Simulation summary

Within PET-OMat-S (machine-learned potential), GdCoGe3 [No. 65] is found to have a volume per atom of 19 Å3/atom.

C4H6I2N2Zn [No. 63] (pressure: 8 GPa) was studied in r2SCAN+D3(BJ), where its volume per atom equals 12 Å3/atom. In the lab, C4H6I2N2Zn (Cmcm) at ambient pressure shows a volume of 17.37 Å³/atom (220 K, diffraction).

Within DFT (PBEsol), MgAlB4 [No. 191] is found to have a volume per atom of 9 Å3/atom.

Within PET-OMat-S (machine-learned potential), Nb2TiN3 [No. 71] is found to have a volume per atom of 11 Å3/atom.